Simulation summary

Crystal & Symmetry & System & Theory & Remark & Calculated energy gap [eV] & experiment \\
\hline
ScGaN2 & #156 & - & LDA (VWN) & - & 2.17 & - \\
InGaAl2Se6 & #8 & - & revTPSS & - & 0.94 & - \\
zinc indate & - & free-standing 2D crystal & HSE06+D3(BJ) & - & 0.00 & - \\
BaSrTa2O6 & #38 & uniaxial strain ∥ [100]: +0.8% & DFT-PBEsol & - & 0.00 & - \\
LiBeAs & #129 & - & GW (G₀W₀@PBE) & - & 1.82 & - \\
GaAl5As6 & #25 & uniaxial strain ∥ [010]: +2%, transverse dimensions constant & PBE0@PBE & - & 2.63 & - \\
BeCd2MgSe4 & Pmm2 & - & HSE06@PBE & - & 2.37 & - \\
Cu3TeS3Cl & #160 & (10-10) biaxial strain, ε = -2.4% & PW91 & - & 0.71 & - \\
WMoN2 & #164 & uniaxial strain ∥ [0001]: +3%, transverse dimensions constant & PW91 & - & 0.00 & - \\
Rh4SbAs & #166 & - & DFT-PBEsol & - & 0.00 & - \\
sulvanite-type copper niobium sulfide & - & - & DFT-HSE06 & - & 2.75 & - \\
RuNiTi2 & #123 & at 6 GPa & vdW-DF & - & 0.00 & - \\
zinc-blende ZnS & - & - & GW (G₀W₀@PBE) & - & 3.33 & band gap = 3.6 eV (sphalerite) \\
WMoO6 & - & free-standing 2D crystal & MS2 & - & 1.41 & - \\
AlB5N6 & #38 & - & HSE06@PBE & - & 4.24 & - \\
Mo4SSe7 & #6 & (001) biaxial strain, ε = +3% & PBE+D3(BJ) & - & 0.51 & - \\
h-ScN & P63/mmc & - & HSEsol & - & 1.40 & ScN (Fm-3m): band gap = 0.9 eV \\
cubic PbHfO3 & Pm-3m & at 4 GPa & DFT-r2SCAN & - & 2.94 & PbHfO3 (perovskite, Pbam) at ambient pressure: band gap = 3.4 eV (optical measurement) \\
Ru3Pt & P-6m2 & - & DFT-PBE & - & 0.00 & - \\
LiBiSn2O6 & #146 & - & DFT-PBEsol & - & 1.94 & - \\
tetragonal barium titanate & #99 & uniaxial strain ∥ [100]: +1% & DFT-HSE06 & - & 3.25 & unstrained BaTiO3 (P4mm): band gap = 3.1 eV (single crystal) \\
Ta3VO10 & #6 & +2% biaxial strain parallel to (001), zero out-of-plane strain & PBE0 & - & 3.54 & - \\
zinc-blende BP & F-43m & - & DFT-PBE & - & 1.23 & band gap = 2.0 eV (300 K) \\
YAgTe2 & #113 & uniaxial strain ∥ [110]: -1% & PBE0@PBE & - & 2.25 & - \\
CaZnO2 & P-4m2 & - & HSE06@PBE & - & 3.35 & - \\
GeZrBi2Br2 & - & free-standing 2D crystal, cell parameters taken from HfZrBi2Br2 & LDA (VWN) & - & 0.00 & - \\
GeBi2S2Te2 & #44 & - & DFT-r2SCAN & - & 0.00 & - \\
In5P3As2 & #8 & uniaxial strain ∥ [010]: +2.4% & PBE0@PBE & doubtful: a single step from semilocal orbitals may not be sound here & 0.98 & In5P3As2 (alloy, F-43m): band gap = 0.93 eV (film, 4 K, photoluminescence) \\
GaBPSb & #160 & - & PBEsol+D3(BJ) & - & 0.68 & - \\
Mg5ZnO6 & P-3m1 & - & HSE03 & - & 5.05 & - \\
In2GaN3 & P-3m1 & +2.25% biaxial strain in the (10-10) plane & PBE0@PBE & - & 1.96 & - \\
B4 magnesium oxide & - & - & r2SCAN+D4 & - & 4.25 & MgO (cubic, Fm-3m): band gap = 7.5 eV \\